Computed values

Sr2CaRh (Pnma)
functional: r2SCAN+rVV10
theoretical VBM–CBM gap: 0.00 eV

MgHgZn2Se4 (I-42m)
functional: DD-RSH-CAM with spin-orbit coupling
theoretical VBM–CBM gap: 2.35 eV

(NH4)2TiF6 (P-3m1, No. 164)
functional: HSE06+D3
theoretical VBM–CBM gap: 7.29 eV

Mg2RuH6 (Fm-3m, No. 225)
functional: HSE06
theoretical VBM–CBM gap: 4.54 eV

ZrSeS (P3m1, No. 156)
functional: r2SCAN+rVV10
theoretical VBM–CBM gap: 0.91 eV
experiment: ZrSeS (P-3m1): band gap 1.46 eV (single crystal, n-type, approximate)

NaBaLaWO6 (Pnnn, No. 48)
functional: HSE06
theoretical VBM–CBM gap: 4.11 eV

Cu2BeSiS4 (I-42m, No. 121)
functional: an optimally tuned hybrid with spin-orbit coupling
theoretical VBM–CBM gap: 2.96 eV

AgPtO2 (P2/m)
functional: HSE06
theoretical VBM–CBM gap: 1.77 eV

MgAl2S4 (Pnma, No. 62)
functional: r2SCAN
theoretical VBM–CBM gap: 3.53 eV
experiment: band gap 4.14 eV (single crystal, 300 K, optical energy gap)

Si5O(PO4)6 (R-3, No. 148)
functional: HSE06
theoretical VBM–CBM gap: 7.89 eV

Be2GeSiAs4 (I-4, No. 82)
functional: DD-r2SCANH with spin-orbit coupling
theoretical VBM–CBM gap: 1.19 eV

Cs2InBr5 (Pnma)
functional: HSE06
theoretical VBM–CBM gap: 3.08 eV

BeHCl (Cmc21, No. 36)
functional: rev-vdW-DF2
theoretical VBM–CBM gap: 5.48 eV

ZrTiAs (I4/mmm, No. 139)
functional: r2SCAN
theoretical VBM–CBM gap: 0.00 eV

orthorhombic perovskite NdRhO3
functional: HSE06
remark: 4f levels left out
theoretical VBM–CBM gap: 2.29 eV

Rb2GeTeO6 (R3, No. 146)
functional: HSE06
theoretical VBM–CBM gap: 4.61 eV